First-principles data

Task: estimate the r2SCAN meta-GGA result for Cu2C2N2SeS (P3m1) (SL with (m, n) = (2, 2)).
Answer: V/N 18.3 Å³ per atom

Q: What does r2SCAN meta-GGA give for the vanadium nickel germanide VNiGe (P-6m2)?
A: The unit-cell parameter a is 4.008 Å, the length of lattice vector c is 2.728 Å, the volumetric mass density is 7.975 g/cc, the mean nearest-neighbour distance is 2.438 Å and the avg. distance from V to its 14 NNs is 2.692 Å.

Task: estimate the vdW-DF result for the niobium molybdenum nitride NbMoN2 (P63/mmc).
Answer: density of states within about 0.4 eV of the Fermi energy 0.312 states/eV per atom

Q: What does r2SCAN meta-GGA give for Hg5ZnSeSTe4 (P3m1) (SL with (m, n) = (1, 1))?
A: The E_form is -0.25 eV atom⁻¹.

Task: estimate the r2SCAN+rVV10 result for a freestanding sheet of In2SeS (180°-twisted bilayer, S-on-Se stacking).
Answer: theoretical energy band gap 1.74 eV

Task: estimate the Stillinger-Weber (force field) result for 4H-ZnSe (P63mc).
Answer: V/N 22.8 Å³ per atom
In the lab, ZnSe (F-43m) shows a volume of 22.55 Å³/atom (diffraction).

Task: estimate the DFT (PBEsol) result for intermetallic Rh2PtTi2Al2 (P21/m) (SL with (m, n) = (2, 2)).
Answer: E_form -0.80 eV atom⁻¹

Q: What does rVV10 give for ZnCdC2N4 (R-3m) (SL with (m, n) = (1, 1))?
A: The effective mass of electrons is 0.65 m_0.